- Cs$_4$AuBr$_3$ in Cmmm: HSE06 lattice parameter along the a axis 10.44 Å, unit-cell edge length b 14.75 Å, lattice parameter c 5.211 Å
- Zn$_2$Si$_2$P$_3$As in C2, Ge$_{As}$ center, 1 in every 4 substituted: r²SCAN lattice parameter along the a axis 11.81 Å, unit-cell edge length b 5.447 Å, lattice parameter c 5.430 Å, average of the 4 shortest interatomic distances from the doping site 2.416 Å, ΔV$_{atom}$/V$_{atom}$ 0.310 %
- MgZn3S4 in I-42m: r²SCAN lattice parameter along the a axis 5.459 Å, lattice parameter c 10.89 Å
- barium iridate in C2/c, Ca$_{Ba}$ center (10-fold site), 1 in every 6 substituted: PBEsol lattice parameter along the a axis 5.676 Å, unit-cell edge length b 9.779 Å, lattice parameter c 14.22 Å, average of the 10 shortest interatomic distances from the doping site 2.684 Å, ΔV$_{atom}$/V$_{atom}$ -1.696 %
- wolframite-type scandium tantalate, Ag$_{Sc}$ center, 1 in every 4 substituted: HSE06 lattice parameter along the a axis 4.797 Å, unit-cell edge length b 5.711 Å, lattice parameter c 5.127 Å, average of the 6 shortest interatomic distances from the doping site 2.151 Å, ΔV$_{atom}$/V$_{atom}$ 0.752 %
- WRh$_3$ in C2/m: r²SCAN lattice parameter along the a axis 5.424 Å, unit-cell edge length b 5.424 Å, lattice parameter c 8.132 Å
- YbIr$_2$ in Fd$\bar{3}$m: r²SCAN (remark: doubtful: two programs disagree under PBEsol) lattice parameter along the a axis 7.471 Å, average nearest-neighbour interatomic distance 2.793 Å, average distance d$_{avg}$ from Ir to the 6 nearest atoms 2.642 Å; vs measured: a = 7.47 Å (diffraction)
- Ga$_3$PSb$_2$ in Pmm2, Zn$_{Ga}$ center (site 2 of 4), 1 in every 12 substituted: r²SCAN lattice parameter along the a axis 4.162 Å, unit-cell edge length b 12.41 Å, lattice parameter c 5.940 Å, average of the 4 shortest interatomic distances from the doping site 2.518 Å, ΔV$_{atom}$/V$_{atom}$ -0.518 %
- YV$_6$Sn$_6$ in P6/mmm, In$_{Sn}$ center (6-fold site), 5.56% In doping: r²SCAN lattice parameter along the a axis 5.473 Å, lattice parameter c 9.245 Å, average of the 6 shortest interatomic distances from the doping site 2.803 Å, ΔV$_{atom}$/V$_{atom}$ 0.138 %
- PbCd$_3$Se$_2$Te$_2$ in Pm: HSE06 lattice parameter along the a axis 7.616 Å, unit-cell edge length b 4.592 Å, lattice parameter c 8.378 Å
- Pb$_3$SSe$_2$ in C2/c, Te$_{S}$ center, 1 in every 6 substituted: r²SCAN lattice parameter along the a axis 7.533 Å, unit-cell edge length b 13.03 Å, lattice parameter c 7.531 Å, average of the 6 shortest interatomic distances from the doping site 3.174 Å, ΔV$_{atom}$/V$_{atom}$ 1.598 %
- In$_4$AlP$_4$Sb in Imm2: r²SCAN lattice parameter along the a axis 4.204 Å, unit-cell edge length b 4.204 Å, lattice parameter c 29.70 Å
- Pt$_3$Pd$_3$Ge$_2$Si in P3: PBEsol lattice parameter along the a axis 6.511 Å, lattice parameter c 3.632 Å
- Cd2Zn4S5Se in Pm, Ga substituting for Cd (next to 3 S and 1 Se), 1 in 4: r²SCAN lattice parameter along the a axis 6.925 Å, unit-cell edge length b 3.925 Å, lattice parameter c 9.618 Å, average of the 4 shortest interatomic distances from the doping site 2.477 Å, ΔV$_{atom}$/V$_{atom}$ -0.379 %
- Hf$_3$W$_2$Ti$_3$Si$_8$ in Pm, Ni$_{Si}$ center (site 8 of 8), 1 in every 16 substituted: r²SCAN (remark: doubtful: the cell may not be fully relaxed) lattice parameter along the a axis 6.568 Å, unit-cell edge length b 3.681 Å, lattice parameter c 10.12 Å, average of the 9 shortest interatomic distances from the doping site 2.569 Å, ΔV$_{atom}$/V$_{atom}$ -0.225 %
- Zr$_3$Nb$_2$MoN$_6$ in P$\bar{6}$m2, W$_{Nb}$ center, 1 in every 8 substituted: r²SCAN lattice parameter along the a axis 3.032 Å, lattice parameter c 16.79 Å, average of the 6 shortest interatomic distances from the doping site 2.166 Å, ΔV$_{atom}$/V$_{atom}$ -0.308 %
- Y2CrAgC in P4/mmm: r²SCAN lattice parameter along the a axis 5.023 Å, lattice parameter c 3.889 Å
- Hf2Ta3Nb2C7 in R-3m, Mn substituting for Nb, 25% Mn: r²SCAN lattice parameter along the a axis 3.183 Å, lattice parameter c 54.21 Å, average of the 6 shortest interatomic distances from the doping site 2.140 Å, ΔV$_{atom}$/V$_{atom}$ -1.565 %
- β-TaNO in P21/c, Sb substituting for N, 1 in 16: HSE06 lattice parameter along the a axis 5.042 Å, unit-cell edge length b 5.087 Å, lattice parameter c 5.259 Å, ΔV$_{atom}$/V$_{atom}$ 4.391 %
- Hf$_2$Ti$_3$Nb$_3$C$_4$ in P3m1, N$_{C}$ center (site 3 of 4), 1 in every 16 substituted: r²SCAN lattice parameter along the a axis 3.112 Å, lattice parameter c 20.01 Å, average of the 6 shortest interatomic distances from the doping site 2.173 Å, ΔV$_{atom}$/V$_{atom}$ -0.276 %
- PbCd$_3$SSe$_3$ in Pmm2: r²SCAN lattice parameter along the a axis 4.341 Å, unit-cell edge length b 9.091 Å, lattice parameter c 6.139 Å
- chalcopyrite CdGeP2 in I-42d, Be substituting for Cd, 1 in 8: r²SCAN lattice parameter along the a axis 5.683 Å, lattice parameter c 10.82 Å, average of the 4 shortest interatomic distances from the doping site 2.303 Å, ΔV$_{atom}$/V$_{atom}$ -2.762 %
- ScPd2Cu in P4/mmm, Co substituting for Cu, 1 in 8: r²SCAN lattice parameter along the a axis 3.988 Å, lattice parameter c 3.741 Å, average of the 12 shortest interatomic distances from the doping site 2.742 Å, ΔV$_{atom}$/V$_{atom}$ -0.439 %
- BaCuBi in P63/mmc: r²SCAN lattice parameter along the a axis 4.704 Å, lattice parameter c 9.659 Å; vs measured: a = 4.726, c = 9.438 Å (diffraction)
- WSTe, 2D form: r²SCAN lattice parameter along the a axis 3.369 Å, unit-cell edge length b 5.797 Å, distance between the outermost atomic planes 3.679 Å
- Ca$_2$PtO$_4$ in Pbam, S$_{O}$ center (next to 2 Pt), 1 in every 16 substituted: HSE06 lattice parameter along the a axis 5.883 Å, unit-cell edge length b 9.596 Å, lattice parameter c 3.240 Å, average of the 2 shortest interatomic distances from the doping site 2.267 Å, ΔV$_{atom}$/V$_{atom}$ 4.550 %
- Sc4PAsSb2 in P2/m, Sn substituting for As, 1 in 4: r²SCAN lattice parameter along the a axis 6.906 Å, unit-cell edge length b 3.981 Å, lattice parameter c 6.995 Å, average of the 6 shortest interatomic distances from the doping site 2.855 Å, ΔV$_{atom}$/V$_{atom}$ 1.499 %
- Sr$_2$Cu$_3$ZnSn$_4$ in C222, In$_{Sn}$ center (site 1 of 3), 1 in every 12 substituted: r²SCAN lattice parameter along the a axis 6.352 Å, unit-cell edge length b 6.331 Å, lattice parameter c 11.17 Å, average of the 4 shortest interatomic distances from the doping site 2.719 Å, ΔV$_{atom}$/V$_{atom}$ 0.020 %
- zirconium orthosilicate in I4$_1$/amd, Ag$_{Zr}$ center, 1 in every 6 substituted: r²SCAN lattice parameter along the a axis 6.616 Å, lattice parameter c 6.053 Å, average of the 8 shortest interatomic distances from the doping site 2.310 Å, ΔV$_{atom}$/V$_{atom}$ 0.849 %
- SrRhF$_6$ in R$\bar{3}$m: r²SCAN lattice parameter along the a axis 7.215 Å, lattice parameter c 6.960 Å, calculated density 4.834 g/cm3, average nearest-neighbour interatomic distance 2.005 Å, shortest interatomic distance 1.912 Å
- Ti$_2$Pt$_2$GeSi in Pm, Sb$_{Si}$ center (site 3 of 4), 1 in every 8 substituted: r²SCAN lattice parameter along the a axis 10.27 Å, unit-cell edge length b 4.192 Å, lattice parameter c 10.27 Å, average of the 4 shortest interatomic distances from the doping site 2.653 Å, ΔV$_{atom}$/V$_{atom}$ 1.125 %
- In$_3$GaTeSe$_3$ in R3m, Zn$_{Ga}$ center, 1 in every 4 substituted: r2SCAN+D3(BJ) lattice parameter along the a axis 4.045 Å, lattice parameter c 49.80 Å, average of the 4 shortest interatomic distances from the doping site 2.545 Å, ΔV$_{atom}$/V$_{atom}$ -1.055 %